Calculations on monoclinic CaIn2S3O [Cm, no. 8] with GGA-PBEsol yield a static permittivity of 15.

With BLYP, we obtain for hexagonal TaOsP [P-62m, no. 189] a theoretical band gap of 0.0 eV.

Calculations on Ba2IrNiO6 [Fm-3m] with rev-vdW-DF2+SOC yield a net moment of 0.4 μB per atom.

With PET-OMat-S (machine-learned potential), we obtain for cubic HfCo3 [Pm-3m, no. 221] an energy of formation of -0.2 eV per atom.

With PET-OMat-S (machine-learned potential), we obtain for orthorhombic Gd2MnFe2 [Immm, no. 71] (at 7.5 GPa) a volume of 17 Å³ per atom.

Calculations on B2 CoGa [Pm-3m, no. 221] (strained +6.75% in shear between [001] and [110]) with MS2 yield a density of states within about 0.2 eV of the Fermi level of 0.561 states/eV per atom, a mean Fermi velocity of 2.373 10⁵ m/s, an energy relative to the unstrained cell of 21.58 meV/atom and a shear stress of 8.383 GPa.

With BEEF-vdW, we obtain for Mo3Ru2Cu3 [P-4m2] a volume of 14 Å³ per atom.

With mTASK, we obtain for cubic BaCaAuAs [F-43m, no. 216] a mean electron mass of 0.19 electron masses.

Calculations on chalcopyrite LiInTe2 (+2.4% biaxial strain parallel to (110), zero out-of-plane strain) with r²SCAN yield a lowest optical phonon at the zone centre (negative if imaginary) of 47.96 cm⁻¹, a mean electronic relative permittivity of 6.326 and a long-wavelength refractive index (mean over directions) of 2.515.

With AM05, we obtain for monoclinic Cu2ZnSnSeTe3 [Cm, no. 8] a density of states within about 0.2 eV of the Fermi level of 0.089 states/eV per atom.

With GGA-PBEsol, we obtain for orthorhombic Pr2Mn4Si3Ge [Amm2, no. 38] a volume of 16 Å³ per atom.

With GGA-PBEsol, we obtain for orthorhombic In2TeS [Pmn2_1, no. 31] a transverse speed of sound in a polycrystal of 1.725 km/s and an elastic Debye temperature of 189.2 K.

With LDA, we obtain for cubic TaNiSi [F-43m, no. 216] (under biaxial strain of +1% in the (001) plane) a volume of 15 Å³ per atom.

With GGA-PBEsol, we obtain for K3Br2ClF6 [C2/m] a static permittivity of 6.

With PET-OMAD-S (machine-learned potential), we obtain for tetragonal Sc2PdAu [P4/mmm, no. 123] a lowest optical phonon at the zone centre (negative if imaginary) of 76.51 cm⁻¹.

Calculations on Ba2PtAu [Amm2] (at 1.5 GPa) with LDA yield a density of states within about 0.2 eV of the Fermi level of 0.538 states/eV per atom and a mean Fermi velocity of 5.255 10⁵ m/s.

With HSE, we obtain for CN [Pnnm] (+0.5% uniaxial strain along [010]) a longest distance from C to its first shell of neighbours of 1.588 Å and a mean transverse strain of -0.086 %.

Calculations on trigonal GeAs4STe6 [P-3m1, no. 164] with r²SCAN (remark: doubtful: it includes the strain energy of another functional's geometry) yield an energy of formation of 0.0 eV per atom.

With r²SCAN, we obtain for rhombohedral Hf2V3Pt [R-3m, no. 166] a resistivity times mean free path, ρλ (along c) of 19.57 10⁻¹⁶ Ω m².

With r²SCAN, we obtain for LaNi2Ga [R-3m] (on the lattice of LaNi2Si) a mean Fermi velocity of 4.334 10⁵ m/s, a Drude plasma energy (mean over directions) of 5.134 eV, a Drude plasma energy (in the basal plane) of 5.629 eV, a Drude plasma energy (along c) of 3.964 eV, a resistivity times mean free path, ρλ (mean over directions) of 9.804 10⁻¹⁶ Ω m² and a resistivity times mean free path, ρλ (in the basal plane) of 8.323 10⁻¹⁶ Ω m².

Calculations on monoclinic Zn2GaAl [C2/m, no. 12] with AM05 yield a density of states within about 0.2 eV of the Fermi level of 0.311 states/eV per atom and a mean Fermi velocity of 13.35 10⁵ m/s.

With LDA, we obtain for hexagonal Tm2In [P6_3/mmc, no. 194] a theoretical band gap of 0.0 eV.

Calculations on orthorhombic BaMnSnSb [Cmcm, no. 63] with HISS yield a volume of 31 Å³ per atom.

Calculations on monoclinic Rb4SeS5 [Cm, no. 8] with r²SCAN+D4 yield a mean electron mass of 0.61 electron masses.

With SevenNet-l3i5 (machine-learned potential), we obtain for orthorhombic Mg3HgS4 [Cmmm, no. 65] a volume of 19 Å³ per atom.

Calculations on trigonal Sc2BAlN4 [P3m1, no. 156] with HSE yield a volume of 11 Å³ per atom.

Calculations on tetragonal Na2CaMgAs2 [P-4m2, no. 115] with GGA-PBEsol (remark: without LO-TO splitting) yield a top optical phonon of 272 cm⁻¹.

With HSE, we obtain for orthorhombic CdHgS2 [Pmn2_1, no. 31] (fixed CdHgSe2 cell) a theoretical smallest direct gap of 0.930 eV.

Calculations on tetragonal SiSe2 [I-42d, no. 122] (under biaxial strain of +1.2% in the (001) plane) with GGA-PBEsol yield a volume of 26 Å³ per atom. When unstrained SiSe2 (Ibam) is measured, the volume is 28.25 Å³/atom (diffraction).

Calculations on rhombohedral Mg2Cd4ZnSe7 [R3m, no. 160] with GGA-PBEsol yield an elastic Debye temperature of 202.5 K.

Calculations on quartz-type AlAsO4 (under biaxial strain of -0.75% in the (0001) plane) with r²SCAN yield a volume of 14 Å³ per atom. In the lab, unstrained AlAsO4 (P3121) shows a volume of 13.61 Å³/atom (173 K, diffraction).

With rMS-RPBEl, we obtain for L12 Cu3Al a theoretical band gap of 0.0 eV.